Simulation summary

crystal; symmetry; case; experimental value; theory; remark; result
Hg3AsS4Cl; P63mc; -; band gap = 2.41 eV (optical absorption); HSE06+D3; -; theoretical band gap 2.26 eV
Ca4GdO(BO3)3; Cm; -; -; BLYP; -; "isotropic shear modulus 42.5 GPa; isotropic Young's modulus 111 GPa; isotropic Poisson's ratio 0.301; elastic constant C11 156 GPa; elastic constant C12 57.5 GPa; elastic constant C13 67.9 GPa"
KAg2PS4; I-42m; -; volume = 22.56 Å³/atom (diffraction); r2SCAN meta-GGA; -; volume 22.6 Å³/atom
scheelite-type PbWO4; I41/a; -; band gap = 3.9 eV (scheelite); vdW-DF-cx; -; theoretical least direct gap 3.31 eV
CaTaO2N; Pmc21; -; -; SCAN; -; energy of formation -2.65 eV/atom
BaCuTeF; P4/nmm; -; -; HSE06+D3; -; energy of formation -2.17 eV/atom
cubic SrTiO3; Pm-3m; -; -; r2SCAN meta-GGA; -; highest phonon at Γ with LO-TO splitting 772 cm⁻¹
CsCl-type TmCd; Pm-3m; -; -; r2SCANh; -; energy of formation -0.37 eV/atom
InCl3; C2/m; -; formation enthalpy = -128.4 kcal/mol (298 K); r2SCAN meta-GGA; -; energy of formation -1.39 eV/atom
C15 PrPt2; -; -; -; r2SCAN+rVV10, corrected for spin-orbit coupling; -; energy of formation -1.08 eV/atom
L21 Ru2VGe; -; -; -; PET-OMATPES (a learned potential that was trained on r2SCAN), at its own relaxed structure and not DFT's; -; volume 13.4 Å³/atom
CaFe4Sb12 skutterudite; -; -; -; RPBE; -; net moment 0.12 μB/atom
Cr2O3; R-3c; -; -; MS2; without LO-TO splitting; top optical phonon 678 cm-1
α-TeO2; -; -; a = 4.81, c = 7.613 Å (paratellurite, tetragonal); HSEsol; -; "lattice constant a 4.785 Å; lattice constant c 7.562 Å"
BaMn2P2; I4/mmm; -; Debye temperature = 348 K (ThCr2Si2-type tetragonal, single crystal, calorimetric, low-temperature heat capacity); revPBE; -; "longitudinal speed of sound 4.43 km/s; transverse speed of sound 2.67 km/s; Debye temperature 318 K"
orthorhombic BeSiN2; Pna21; -; -; DFT (PBEsol); -; "elastic constant C33 515 GPa; elastic constant C44 154 GPa; elastic constant C66 180 GPa"
Rb2CO3; P21/c; -; formation enthalpy = -1136 kJ/mol (298 K); vdW-DF-cx; -; energy of formation -1.84 eV/atom
GaMo4S8; F-43m; -; a = 9.74 Å (diffraction); HSE06 hybrid DFT; -; lattice constant a 9.739 Å
Ag6Mo10O33; P-1; -; -; DFT-LDA; it relaxed far from the starting structure; "lattice constant a 7.434 Å; lattice constant b 8.338 Å; lattice constant c 11.223 Å; cell angle α 74.73 degrees; cell angle β 75.37 degrees; cell angle γ 72.58 degrees"
NaYbS2; R-3m; -; volume = 21.68 Å³/atom (293 K, diffraction); rev-vdW-DF2; -; volume 21.9 Å³/atom
CoBr2; P-3m1; on the r2SCAN+U+rVV10 structure; CoBr2 (P-3m1): band gap = 3.0 eV (film, 1 layer, scanning tunnelling spectroscopy); B3LYP; it relaxed far from the starting structure; theoretical least direct gap 3.40 eV
alpha-KHF2; I4/mcm; -; a = 5.67, c = 6.81 Å (tetragonal); HSE06+D3; -; "lattice constant a 5.609 Å; lattice constant c 6.707 Å"
Be3Al2Si6O18; P6/mcc; -; -; HSE06+D3; -; electronic permittivity 2.39
rhombohedral TiF3; R-3c; -; a = 5.434, c = 13.642 Å (diffraction); r2SCAN+D4; -; "lattice constant a 5.286 Å; lattice constant c 13.853 Å"